Within PBE+U, Hf₂SnSiO₈ [I4̄m2, No. 119] is found to have a volume of 12.3 Å³/atom.

Within PET-MAD-S 1.6 (machine-learned potential), Nb2SiN [P4/mmm] is found to have a volume of 13.9 Å³/atom.

Within SCAN, face-centered cubic Pt is found to have a volume of 14.9 Å³/atom. In experiments on Pt (Fm-3m), the volume is 15.09 Å³/atom (diffraction).

ordered ZnTe₀.₂₅Se₀.₇₅ [P4̄3m, No. 215] was studied in PBE, where its volume equals 25.1 Å³/atom.

VCo3N [Pm-3m] was studied in PBEsol, where its volume equals 10.1 Å³/atom.

KAgBr2 [P-3m1] was studied in PBEsol, where its volume equals 28.0 Å³/atom.

orthorhombic CuTe was studied in r2SCAN+D3(BJ), where its volume equals 22.4 Å³/atom. As measured, it has a volume of 22.45 Å³/atom (diffraction).

Zn₄TeSSe₂ [Cm, No. 8] was studied in PBE, where its volume equals 24.7 Å³/atom.

Within PET-OMAD-S (machine-learned potential), Au₃Cu₃In₂Sn [P3m1, No. 156] is found to have a volume of 18.2 Å³/atom.

Within PBE, NiAgCu2Al2 [P4mm] is found to have a volume of 13.5 Å³/atom.

Within PBEsol, Zr₃Ti₃NiAl₂ [Amm2, No. 38] is found to have a volume of 17.8 Å³/atom.

Within optB88-vdW, HfZrBr3Cl5 [P1] is found to have a volume of 29.1 Å³/atom.

Within MACE-MPA-0 (machine-learned potential), Co2GeSi [P21] is found to have a volume of 11.5 Å³/atom.

Within MACE-MPA-0 (machine-learned potential), Li₂BiAsO₆ [R3, No. 146] is found to have a volume of 11.4 Å³/atom.

SrPbHfTiO₆ [I4̄, No. 82] was studied in MACE-MPA-0 (machine-learned potential), where its volume equals 13.2 Å³/atom.

CoFe [Pm-3m] was studied in MACE-MPA-0 (machine-learned potential), where its volume equals 11.7 Å³/atom. As measured, CoFe (Pm-3m) has a volume of 11.66 Å³/atom (diffraction).

Within MACE-MPA-0 (machine-learned potential), NbP₂ [C2/m, No. 12] is found to have a volume of 15.9 Å³/atom.

Within PBE, KSbO₃ [R3̄, No. 148] is found to have a volume of 16.1 Å³/atom. As measured, KSbO3 (R-3) has a volume of 15.11 Å³/atom (diffraction).

Within PBE, Cs₂MnS₂ [Ibam, No. 72] is found to have a volume of 34.1 Å³/atom. Experimentally, it has a volume of 33.54 Å³/atom (diffraction).

Within PBEsol, CoNiSi₄ [P4/mmm, No. 123] is found to have a volume of 12.6 Å³/atom.

Within PBE, ScAl2P3 [P-6m2] is found to have a volume of 17.2 Å³/atom.

Within PBEsol, WSiC₂ [P3m1, No. 156] is found to have a volume of 11.5 Å³/atom.

Within SevenNet-l3i5 (machine-learned potential), GaI₃O₉ [P6₃, No. 173] is found to have a volume of 15.5 Å³/atom. When it is measured, the volume is 14.56 Å³/atom (290 K, diffraction).

SnSi₃Ge₂C₂ [Cm, No. 8] was studied in GFN1-xTB (tight binding), where its volume equals 17.0 Å³/atom.